With LDA, we obtain for rock-salt YSe (space group Fm-3m) a unit cell dimension a of 5.649 Å, a ρ of 6.185 g/cm3, an avg. NN distance r<sub>NN</sub> of 2.825 Å and a mean separation ⟨d⟩ between yttrium and its 6 closest neighbors of 2.825 Å. Experiment gives it a = 5.711 Å.

Calculations on a tin-on-germanium substitution in cubic Mg<sub>2</sub>Ge (1 out of 16) with GGA-PBE yield a substitutional energy of 0.4 eV.

Calculations on the (11-20) surface of InGaNSb (space group R3m) (3.9 Å film) with GGA-PBEsol yield a valence band maximum below the vacuum level of 5.1 eV.

Calculations on a sodium-on-zirconium substitution in Mo<sub>2</sub>ZrHf<sub>3</sub>N<sub>6</sub> (space group R3, rhombohedral) (1 out of 4) with r²SCAN yield a substitutional energy of 1.4 eV.

With optB88-vdW, we obtain for the (11-20) surface of ordered PbS<sub>0.5</sub>Se<sub>0.5</sub> (space group P3m1, trigonal) (10.4 Å thin film) (remark: doubtful: it includes the strain energy of another functional's geometry) a surface formation energy of 0.6 J m-2.

With r²SCAN, we obtain for TiNbO4 (space group I-4m2) (remark: doubtful) a N(E) within ~0.4 eV of E<sub>F</sub> of 0.391 states/eV per atom and a degree of spin polarisation around E<sub>F</sub> of 65.49 %.

Calculations on ordered MoSe<sub>1.5</sub>Te<sub>0.5</sub> (space group P3m1, trigonal) with r2SCAN+rVV10 yield a theoretical largest eigenvalue gap in the neighborhood of the Fermi level of 0.741 eV and a theoretical occupied-unoccupied gap of 0.741 eV. Experimentally, MoSe1.5Te0.5 (alloy, P63/mmc) has an optical gap of 1.42 eV (1 layer, photoluminescence peak).

Calculations on the (11-20) surface of ordered CdS<sub>0.5</sub>Se<sub>0.5</sub> (space group R-3m, rhombohedral) (5.9 Å thin film) with r²SCAN (remark: doubtful) yield a N(E) within ~0.2 eV of E<sub>F</sub> of 0.281 states/eV per atom.

With GGA-PBEsol, we obtain for a tantalum-on-zirconium substitution in NiCoZrSi<sub>2</sub> (space group I-4m2, tetragonal) (1 out of 5) a N(E) within ~0.4 eV of E<sub>F</sub> of 0.657 states/eV per atom, a degree of spin polarisation around E<sub>F</sub> of 1.96 % and a largest local magnetic moment (spin contribution) of 0.313 μB.

Calculations on the (001) surface of MoSi (space group P213) (7.3 Å film) with GGA-PBE yield an avg. NN distance r<sub>NN</sub> of 2.512 Å, a height difference between the highest and lowest nuclei in the film of 5.667 Å and a shortest interatomic contact of 2.473 Å.

With GGA-PBE, we obtain for the (111) surface of Ru (space group Fm-3m) (13.0 Å film) a N(E) within ~0.2 eV of E<sub>F</sub> of 1.341 states/eV per atom.

With LDA, we obtain for ordered CdCl<sub>1.5</sub>Br<sub>0.5</sub> (space group P3m1, trigonal) a theoretical largest eigenvalue gap in the neighborhood of the Fermi level of 2.580 eV and a theoretical occupied-unoccupied gap of 2.580 eV.

Calculations on the (11-20) surface of Al<sub>2</sub>CO (space group P-6m2, hexagonal) (3.5 Å thin film) with GGA-PBE yield a CBM depth below vacuum of 3.0 eV.

With PET-OMAD-S (machine-learned potential), we obtain for a neutral Li interstitial in ZnGeAs2 (space group R3m) (28-atom cell, from the pure elements) an E<sub>f</sub> of -0.9 eV.

Calculations on an indium-on-aluminum substitution in AlSrSi (space group P-6m2, hexagonal) (1 out of 8) with GGA-PBEsol yield a N(E) within ~0.4 eV of E<sub>F</sub> of 0.389 states/eV per atom.

With GGA-PBEsol, we obtain for the (100) surface of Al<sub>2</sub>Cd (space group Immm, orthorhombic) (10.1 Å thin film) (remark: doubtful) a N(E) within ~0.2 eV of E<sub>F</sub> of 0.391 states/eV per atom.

With PET-MAD-S 1.6 (machine-learned potential), we obtain for In4ScAlAs5N (space group P3m1) an average volume per atom of 25 Å³ per atom.

With LDA, we obtain for the (11-20) surface of InScO3 (space group R3c) (5.5 Å film) a CBM depth below vacuum of 4.9 eV.

Calculations on the (11-20) surface of GaInAsSb (space group R3m) (6.6 Å film) with GGA-PBEsol yield a CBM depth below vacuum of 4.6 eV.

Calculations on the (11-20) surface of wurtzite GaSb (space group P6<sub>3</sub>mc, hexagonal) (6.5 Å thin film) with GGA-PBEsol yield a theoretical E<sub>gap</sub> of 0.5 eV. Measurements on GaSb (P63mc) find a band gap of 0.84 eV (nanostructure, monochromated valence EELS onset).

Calculations on the (11-20) surface of FeCo (space group R-3m, rhombohedral) (7.6 Å thin film) with LDA yield a N(E) within ~0.2 eV of E<sub>F</sub> of 1.288 states/eV per atom, a degree of spin polarisation around E<sub>F</sub> of -59.17 % and a largest local magnetic moment (spin contribution) of 2.801 μB.

Calculations on a nanosheet of BiSbTe<sub>3</sub> (space group P2/m, monoclinic) (1 monolayer) with PBEsol+D3(BJ) (remark: doubtful) yield a hole effective mass (harmonic mean over directions) of 0.262 m_0.

With PBE+D4, we obtain for the (101) surface of Bi<sub>2</sub>O<sub>2</sub>Se (space group I4/mmm, tetragonal) (11.1 Å thin film) (remark: doubtful: it includes the strain energy of another functional's geometry) a surface formation energy of 0.7 J m-2.

Calculations on a carbon-on-phosphorus substitution (site 3 of 3) in α-Zn<sub>3</sub>P<sub>2</sub> (1 out of 16) with GGA-PBEsol yield a unit cell dimension a of 7.887 Å, a lattice parameter c of 11.16 Å, an average bond length at the dopant site (6 nearest neighbors) of 2.111 Å and a per-atom volume change ΔV/V<sub>0</sub> of -2.995 %.

Calculations on a nanosheet of ordered In<sub>0.5</sub>Ga<sub>0.5</sub>Se (space group R3m, rhombohedral) (1 monolayer) with r2SCAN+D4 (remark: doubtful: it includes the strain energy of another functional's geometry) yield a formation enthalpy of -0.6 eV atom⁻¹.

With PBEsol+D3(BJ), we obtain for rock-salt ZnO (space group Fm-3m, cubic) an average volume per atom of 9 Å³ per atom. Measurements on ZnO (P63mc) find a volume of 11.90 Å³/atom (293 K, diffraction).

With PBE+D3(BJ), we obtain for a nanosheet of ordered PtSe<sub>1.5</sub>Te<sub>0.5</sub> (space group P3m1, trigonal) (1 monolayer) (remark: doubtful) a N(E) within ~0.2 eV of E<sub>F</sub> of 0.229 states/eV per atom.

With r²SCAN, we obtain for the neutral germanium vacancy (site 1 of 2) in ordered Ge<sub>2.5</sub>Si<sub>0.5</sub>N<sub>4</sub> (space group I-4, tetragonal) (28-atom host supercell) a M<sub>tot</sub> per cell of 4 μB.

Calculations on InAlSc<sub>4</sub>N<sub>6</sub> (space group Cmmm, orthorhombic) with GGA-PBE yield a theoretical E<sub>gap</sub> of 0.5 eV.

Calculations on the neutral zinc self-interstitial in ZnHf<sub>3</sub>N (space group Cmcm, orthorhombic) (30-atom host supercell) with r²SCAN yield a N(E) within ~0.4 eV of E<sub>F</sub> of 0.496 states/eV per atom.

With GGA-PBEsol, we obtain for the neutral sulfur vacancy in a sheet of ordered GeS<sub>0.5</sub>Se<sub>0.5</sub> (36-atom supercell, referenced to the pure elements) an E<sub>f</sub> of 2.1 eV.

Calculations on ordered W<sub>0.25</sub>Mo<sub>0.75</sub>N (space group P-6m2, hexagonal) with GGA-PBEsol yield a N(E) within ~0.2 eV of E<sub>F</sub> of 0.353 states/eV per atom, a Voigt–Reuss–Hill shear modulus of 234.0 GPa, a Young's modulus (Voigt–Reuss–Hill average) of 585.3 GPa, an elastic constant C<sub>11</sub> of 662.2 GPa, an elastic constant C<sub>12</sub> of 242.2 GPa and an elastic constant C<sub>13</sub> of 228.7 GPa.